Simulation summary

Task: estimate the r2SCAN-L result for CrP (space group P63/mmc).
Answer: atomic volume 12.3 A^3/atom
Measurements on CrP (Pnma) find a volume of 12.47 Å³/atom (diffraction).

Task: estimate the DFT-r2SCAN result for TiNbMoCu (space group Pmmm, #47) ((2+2) SL).
Answer: atomic volume 15.5 A^3/atom

Task: estimate the DFT-PBEsol result for bct In (remark: doubtful).
Answer: atomic volume 25.8 A^3/atom
In experiments on In (I4/mmm), the volume is 26.14 Å³/atom (diffraction).

Task: estimate the DFT-r2SCAN result for ordered ZrIn0.5Al0.5 (space group Cmmm, #65).
Answer: atomic volume 20.7 A^3/atom

Task: estimate the PET-OMAD-S (machine-learned potential) result for MgYCuAsP (space group P3m1, #156) ((2+2) SL).
Answer: atomic volume 19.2 A^3/atom

Task: estimate the DFT-PBEsol result for HfWSi (space group Pnma, #62).
Answer: atomic volume 16.3 A^3/atom

Q: What does PET-MAD-S 1.6 (machine-learned potential) give for SrMg2As2 (space group I4/mmm, #139)?
A: The atomic volume is 24.4 A^3/atom.

Q: What does SCAN give for HfRhPdAg (space group Pmmm, #47)?
A: The atomic volume is 15.7 A^3/atom.

Q: What does DFT-PBEsol give for Cu10InPb (space group Pmmm)?
A: The atomic volume is 13.2 A^3/atom.

Task: estimate the DFT-PBEsol result for La4Se3S3 (space group Pm) (1 + 1 superlattice).
Answer: atomic volume 27.7 A^3/atom

Task: estimate the MACE-MPA-0 (machine-learned potential) result for ZrSnGe2O8 (space group Cmmm) (1 + 1 superlattice).
Answer: atomic volume 11.3 A^3/atom

Task: estimate the PET-MAD-S 1.6 (machine-learned potential) result for VMoWSi3C6 (space group P3m1) (2 + 2 superlattice).
Answer: atomic volume 11.3 A^3/atom

Q: What does DFT-PBEsol give for LuKF4 (space group P4/mmm, #123)?
A: The atomic volume is 14.6 A^3/atom.

Task: estimate the SevenNet-0 (machine-learned potential) result for CaCdO2 (space group P4/mmm, #123) ((1+1) SL).
Answer: atomic volume 13.9 A^3/atom

Q: What does DFT-r2SCAN give for HfZrB (space group P2/m, #10) ((1+1) SL)?
A: The atomic volume is 16.6 A^3/atom.

Task: estimate the DFT-PBEsol result for Cu4TiGeSe6 (space group Cm, #8).
Answer: atomic volume 21.1 A^3/atom